Crystal & Symmetry & Case & Theory & Remark & Result & experimental value \\
\hline
Al2W2O9 & I4/m & - & r²SCAN & - & mass density 3.55 g/cm3; energy relative to competing phases 127 meV atom⁻¹; cohesion energy 6.31 eV/atom & - \\
lithium aluminum telluride & #115 & - & r2SCAN+rVV10 & - & formation energy -0.81 eV/atom & - \\
discandium carbide & #166 & - & r²SCAN & - & maximum local moment m_max 0.02 μB; μ_0M 0.04 T; abs((N_↑ − N_↓)/(N_↑ + N_↓)) at E_F 37 %; ferromagnetic stabilization energy relative to the lowest competing magnetic order 2 meV per magnetic atom & - \\
CsMnF₄ & #85 & - & r2SCAN+rVV10 & - & volume 16.3 Å³/atom & volume = 17.45 Å³/atom (293 K, diffraction) \\
Mn₆P₂Se₃ & #166 & - & r2SCAN+rVV10 & - & formation energy -0.74 eV/atom & - \\
K₃NaFeCl₆ & #11 & element: Fe & PBEsol+U+V & - & average linear-response Hubbard U 5.36 eV; mean extended Hubbard parameter V for metal–ligand pairs (linear response) -0.03 eV; d-orbital contribution to the valence band maximum from PBEsol+U+V 0.0 % & - \\
Cs₂CaYBr₆ & #160 & - & r²SCAN & - & volume 37.0 Å³/atom & - \\
K₂ZnSiTe₄ & #121 & - & HSE & - & theoretical direct band gap 1.85 eV & - \\
BaPb3 & P63/mmc & - & r2SCAN+rVV10 & - & volume 33.5 Å³/atom & - \\
Ba₂Sr₂Cu₃FeO₈ & #115 & - & r²SCAN & - & maximum local moment m_max 3.65 μB; μ_0M 0.00 T; ferromagnetic stabilization energy relative to the lowest competing magnetic order -228 meV per magnetic atom & - \\
Hg₃O₂Cl₂ & #199 & - & r²SCAN & - & formation energy -0.50 eV/atom & - \\
TaNiB₂ & #62 & - & r²SCAN & - & magnetic moment 0.00 μ_B/atom & - \\
PtAu₂Cl₄ & #12 & - & HSE & - & theoretical direct band gap 3.31 eV & - \\
Th₄Mn₆Ge₄C₃ & #47 & - & r²SCAN & - & formation energy -0.48 eV/atom & - \\
ordered UAs₀.₅P₀.₅ & #15 & - & r2SCAN+rVV10 & - & formation energy -1.20 eV/atom & - \\
CsZnP & #194 & - & r²SCAN & - & r2SCAN electronic dielectric constant 7.20 & - \\
PdGeSe & #29 & - & r²SCAN & - & volume 18.7 Å³/atom & - \\
Ti₇F₂₇ & #1 & - & r2SCAN+U & - & formation energy -3.58 eV/atom & - \\
La6CoInSi & Immm & - & r²SCAN & - & formation energy -0.36 eV/atom & - \\
CaIr₃Ge₂ & #74 & - & r²SCAN & - & volume 17.1 Å³/atom & - \\
Li2MnN2 & P-3m1 & - & r²SCAN & - & theoretical band gap E_g 1.34 eV & - \\
W2Co3Be & Cmcm & - & r²SCAN & - & theoretical band gap E_g 0.00 eV & - \\
W₂Co₃Si & #194 & - & GGA-PBE & - & mass density 13.08 g/cm3; energy relative to competing phases -48 meV atom⁻¹; cohesion energy 6.36 eV/atom; density of states at the Fermi energy 1.20 per eV per atom & - \\
ReNiAl₂ & #139 & - & r²SCAN & - & mass density 9.52 g/cm3; cohesion energy 5.19 eV/atom; density of states at the Fermi energy 0.41 per eV per atom & - \\
barium pentafluoroaluminate & #19 & - & r²SCAN & - & mass density 4.44 g/cm3; energy relative to competing phases 15 meV atom⁻¹; cohesion energy 5.49 eV/atom & density = 4.53 g/cm³ (α, orthorhombic, powder) \\
palladium hydride & #216 & - & the RPA on formation and cohesion (on PBE's orbitals) & - & RPA energy of formation ΔE_f -0.03 eV/atom; atomisation energy per atom within the random phase approximation (RPA) 2.97 eV/atom & PdH (Fm-3m): cohesive energy = 3.29 eV per atom \\
ZnMoN₂ & #186 & - & r²SCAN & - & formation energy -0.43 eV/atom & - \\
PmAuSb & #194 & - & r²SCAN & 4f levels left out & theoretical band gap E_g 0.00 eV & - \\
NiCoF₆ & #2 & - & r2SCAN+U fit to orders, Monte Carlo & - & T_C (energy-mapping method) 228 K & - \\
Ti₃Ni₂₀Si₆ & #225 & - & r²SCAN & - & formation energy -0.42 eV/atom & - \\
K2NaInBi2 & Pmc21 & - & HSE & - & theoretical band gap E_g 0.00 eV & - \\
CsK₂Cd₃As₃ & #189 & - & HSEsol & - & formation energy -0.44 eV/atom & - \\